Computed values

[LAK] SiSn (R3m), -1.5% uniaxial strain along [11-20]: volume per atom = 28.1 A^3/atom
[PBE] L1₂-ordered AgPt₃: electronic density of states near the Fermi level (within about 0.2 eV) = 0.940 states/eV per atom, average vF = 4.188 10⁵ m/s
[revPBE] CoNi₂Si₆ (#139): electronic density of states near the Fermi level (within about 0.4 eV) = 0.153 states/eV per atom
[r²SCAN+rVV10] Sr₂TiRuO₆ (#87): net magnetization = 0.20 μ_B/atom
[MACE-MPA-0+D3(BJ) (machine-learned potential)] YAlN₂ (#115) (remark: without LO-TO splitting): top zone-centre optical mode = 585 cm⁻¹
[MACE-MPA-0+D3(BJ) (machine-learned potential)] Zn4GeSiO8 (I-4): lowest zone-center optical phonon frequency (negative if imaginary) = 87.93 cm⁻¹
[PBE0@PBE] ordered Mg₀.₅Zn₀.₅SnO₃ (#146): computed Eg^dir = 4.656 eV
[SevenNet-l3i5 (machine-learned potential)] CoNiGeSi (P21), +1.6% biaxial strain in the (001) plane: strain energy Es = 2.695 meV/atom, average in-plane stress (σxx + σyy)/2 (tensile > 0) = 2.238 GPa
[GW (G0W0 from PBE)] CsCl-type rubidium bromide: computed bandgap energy = 6.32 eV; vs observed: RbBr (Fm-3m): optical gap 6.6 eV (lowest absorption peak)
[PBEsol] ordered Hf₀.₅Ti₀.₅RuO₄ (#10), uniaxial strain ∥ [100]: +1.2%: strain energy Es = 0.525 meV/atom, uniaxial stress σ (positive in tension) = 1.447 GPa
[r2SCAN] lead ferrotantalate (#225), uniaxial strain ∥ [111]: +3% (remark: not the ground state): net magnetization = 0.50 μ_B/atom
[PBEsol] NbMo (Cmmm), -3% biaxial strain in the (001) plane (remark: doubtful: differences from other cells or methods may come from unequal k-meshes, smearings or other settings): lowest zone-center optical phonon frequency (negative if imaginary) = 175.7 cm⁻¹
[LDA] HfZrNb₃CN₄ (#44), biaxial ε∥ = -3%, (001) plane: electronic density of states near the Fermi level (within about 0.2 eV) = 0.362 states/eV per atom
[WC] Li₂Fe₃NbO₈ (#166) (remark: not the ground state): computed bandgap energy = 0.00 eV
[PBEsol] ZrMoN₂ (#166), biaxial ε∥ = -1.5%, (0001) plane: out-of-plane strain normal to (0001) = 1.879 %
[PW91] PtCo2Ni (P3m1), -0.8% uniaxial strain along [1-100]: computed bandgap energy = 0.00 eV